Simulation summary

Within r2SCAN+U, La₃Mn₂O₁₄Sb₃ [No. 166] is found to have a volume of 13.4 Å³ per atom.

Within r2SCAN+rVV10, tetragonal MoO₄Sr is found to have a volume of 14.4 Å³ per atom. Measurements on MoO4Sr (I41/a) find a volume of 14.64 Å³/atom (298 K, diffraction).

AgTeY₄ [No. 62] was studied in r2SCAN+rVV10, where its volume equals 27.4 Å³ per atom.

Ca₃F₁₀Rb₄ [No. 139] was studied in r2SCAN meta-GGA, where its volume equals 18.4 Å³ per atom.

Within r2SCAN meta-GGA, CaRh₄Th [No. 216] is found to have a volume of 18.0 Å³ per atom.

Within DFT (PBEsol), Ge₂NiZr [No. 129] is found to have a volume of 15.8 Å³ per atom.

Within r2SCAN meta-GGA, Mg₃S₂Se [No. 9] is found to have a volume of 23.8 Å³ per atom.

Within r2SCAN meta-GGA, S₂SeSnTl₂ [No. 12] is found to have a volume of 29.2 Å³ per atom.

Within r2SCAN+rVV10, Mo3S7Cl4 [P21/c] is found to have a volume of 23.6 Å³ per atom. As measured, it has a volume of 23.80 Å³/atom (diffraction).

Within r2SCANh, Ag₄Ir₃O₃₂S₈W [No. 2] is found to have a volume of 12.7 Å³ per atom.

Sm2RhGe3 [P63/mmc] was studied in r2SCAN meta-GGA, where its volume equals 21.0 Å³ per atom.

LiNbO3-type ZnTiO3 [R3c] was studied in HSE06 hybrid DFT, where its volume equals 10.2 Å³ per atom.

Within r2SCAN meta-GGA, Al4CO4 [Cmc21] is found to have a volume of 12.4 Å³ per atom. When Al4CO4 (Cmc21) is measured, the volume is 12.46 Å³/atom (diffraction).

Within r2SCAN meta-GGA, BReW [No. 69] is found to have a volume of 11.9 Å³ per atom.

Within DFT (PBEsol), AlB₄Cr₂V [No. 47] is found to have a volume of 8.6 Å³ per atom.

β-As₂Te₃ [No. 166] was studied in vdW-DF-cx, where its volume equals 27.4 Å³ per atom. Experiment gives As2Te3 (C2/m) a volume of 28.47 Å³/atom (diffraction).

Within r2SCAN+rVV10, Cu₂Ga₂La [No. 139] is found to have a volume of 18.2 Å³ per atom.

Within r2SCAN meta-GGA, TiS [P-6m2] is found to have a volume of 14.8 Å³ per atom. Measurements on TiS (R-3m) find a volume of 14.86 Å³/atom (diffraction).

Within r2SCAN meta-GGA, Al₂S₂Te [No. 109] is found to have a volume of 25.8 Å³ per atom.

Within r2SCAN+U, Ba3VO5 [I4/mcm] is found to have a volume of 17.4 Å³ per atom.

Within r2SCAN meta-GGA, KP₄Pd₂ [No. 139] is found to have a volume of 19.5 Å³ per atom.

Within r2SCAN+U, FeLi₃O₃ [No. 62] is found to have a volume of 9.9 Å³ per atom.

CuDyO₈W₂ [No. 13] was studied in r2SCAN meta-GGA, where its volume equals 12.1 Å³ per atom.

AgIrO₈S₂ [No. 12] was studied in r2SCANh, where its volume equals 12.5 Å³ per atom.